Computed values

As2Sb2S3 in R-3m, no. 166
functional: r2SCAN+D3(BJ)
remark: doubtful: it relaxed to a cell whose proportions differ from the given one's by over 8%
volume: 24.0 Å³/atom

ordered Sn0.25Ge0.125Si0.625 in P3m1, no. 156
functional: OFR2
volume: 23.6 Å³/atom

ordered BaSe1.5S0.5 in P1, no. 1
functional: optB88-vdW
volume: 33.2 Å³/atom

V2Pt in Fmmm, no. 69
functional: GGA-PBEsol
volume: 13.7 Å³/atom

V2Ru3Zn in P4/mmm
functional: r²SCAN
volume: 13.4 Å³/atom

BeZnTe2 in P3m1, no. 156
functional: PET-OMat-S (machine-learned potential)
volume: 26.1 Å³/atom

PdSbAs in Pmn21, no. 31
functional: HISS
volume: 20.7 Å³/atom

ordered HgSe0.4Te0.6 in I-4m2, no. 119
functional: Stillinger-Weber (force field)
volume: 31.4 Å³/atom

LuScTi4Co6 in I4/mmm, no. 139
functional: r2SCAN+rVV10
volume: 14.2 Å³/atom

Ga2AlAsSb2 in I-4m2, no. 119, -1% [110] uniaxial strain
functional: LDA
volume: 20.9 Å³/atom

Ag2Pt5Cu in I4/mmm, no. 139
functional: rVV10
volume: 16.2 Å³/atom

InGa2P3 in I-4m2, no. 119, under biaxial strain of -1.5% in the (001) plane
functional: r²SCAN
volume: 21.6 Å³/atom

AlPbO3 in P-31m
functional: r²SCAN
volume: 14.9 Å³/atom

La2AlSi in Pmc21, no. 26
functional: GGA-PBEsol
volume: 26.3 Å³/atom

CoPO4 in C2/m
functional: r2SCAN+D3(BJ)
volume: 9.4 Å³/atom

ordered Sn0.625Si0.375 in Cm, no. 8
functional: PET-OMat-S (machine-learned potential)
volume: 30.0 Å³/atom

Ta4Cu3 in P6/mmm, no. 191
functional: r²SCAN
volume: 15.1 Å³/atom

KTaN2 in I-42d, no. 122
functional: r²SCAN
volume: 18.4 Å³/atom

CuPS3 in P42/mnm, no. 136, +1.2% [001] uniaxial strain
functional: PET-MAD-S 1.6 (machine-learned potential)
volume: 21.0 Å³/atom

ordered In0.6Al0.4P in I-4m2, no. 119
functional: HSE06
volume: 23.5 Å³/atom

lanthanum lutetium oxide in R-3, no. 148
functional: GGA-PBEsol
volume: 15.2 Å³/atom

Sr2Ir2AlSi in P4mm, no. 99
functional: SCAN
volume: 23.3 Å³/atom

HfW3Se7Te in P3m1, no. 156
functional: r2SCAN+D3(BJ)
volume: 22.1 Å³/atom

Cd2Zr3O8 in C2/m, no. 12, -2.4% [001] uniaxial strain
functional: r²SCAN
volume: 14.0 Å³/atom

SrNiPtZn2 in Cmcm, no. 63
functional: r²SCAN
volume: 18.5 Å³/atom

Zr3GeO8 in C2/m, no. 12
functional: rigid-ion Morse (force field)
volume: 11.9 Å³/atom
experimental value: Zr3GeO8 (I-42m): volume 10.91 Å³/atom (diffraction)

PdIn in Pm-3m
functional: r²SCAN
volume: 17.4 Å³/atom

MgScNO in P4/mmm, +2.4% uniaxial strain along [001]
functional: PET-MAD-S 1.6 (machine-learned potential)
volume: 10.7 Å³/atom

Ca2Cu2NAs in P-6m2, no. 187
functional: HISS
volume: 16.7 Å³/atom

wurtzite gallium nitride in P63mc, no. 186
functional: GGA-PBEsol
volume: 11.4 Å³/atom
experimental value: volume 11.52 Å³/atom (diffraction)

In2MnZnF6 in Fm-3m, no. 225
functional: LDA+U
volume: 13.8 Å³/atom

In2AlPSb2 in Cm, at 4 GPa
functional: r²SCAN
volume: 27.9 Å³/atom